With DFT (PBEsol), we obtain for LiBa2Sn6 in P-3m1 a mean atomic volume of 28.6 Å^3/atom.
With DFT (r2SCAN), we obtain for rhombohedral Hf5N2 in R-3m a mean atomic volume of 16.5 Å^3/atom.
Calculations on monoclinic GaK3S3 in P2_1/c with DFT (r2SCAN) yield a mean atomic volume of 28.8 Å^3/atom.
With r²SCAN+rVV10, we obtain for AgIn5Te4S4 in P-42m a mean atomic volume of 30.1 Å^3/atom.
Calculations on orthorhombic Sb3TeY4 in Pmmm with r²SCAN+rVV10 yield a mean atomic volume of 29.4 Å^3/atom.
Calculations on monoclinic CoNiS4 in P2_1/c with DFT (r2SCAN) yield a mean atomic volume of 14.7 Å^3/atom.
With hybrid DFT (HSE06), we obtain for triclinic Al2S5SeZn3 in P1 a mean atomic volume of 21.7 Å^3/atom.
With DFT (r2SCAN), we obtain for TbHTe in P-6m2 a mean atomic volume of 19.7 Å^3/atom.
With DFT (r2SCAN), we obtain for hexagonal Fe3GaNb2 in P6_3/mmc a mean atomic volume of 13.9 Å^3/atom.
Calculations on 2H-AlCuO2 in P6_3/mmc with r²SCAN+U+rVV10 yield a mean atomic volume of 9.9 Å^3/atom. In experiments on AlCuO2 (P63/mmc), the volume is 9.99 Å³/atom (diffraction).
Calculations on hexagonal AlN2Y3 in P6_3/mmc with DFT (r2SCAN) yield a mean atomic volume of 18.4 Å^3/atom.
Calculations on monoclinic NaSb in P2_1/c with HSEsol yield a mean atomic volume of 29.0 Å^3/atom. Experimentally, NaSb (P21/c) has a volume of 29.80 Å³/atom (diffraction).
Calculations on hexagonal SnYZn in P6_3/mmc with r²SCAN+rVV10 yield a mean atomic volume of 22.8 Å^3/atom.
Calculations on InSn2S4 in R-3m with r²SCAN+rVV10 yield a mean atomic volume of 23.2 Å^3/atom.
With DFT (r2SCAN), we obtain for cubic CaCu7O12 in Im-3 a mean atomic volume of 9.4 Å^3/atom.
Calculations on ScPtP in Pnma with DFT (r2SCAN) yield a mean atomic volume of 15.8 Å^3/atom.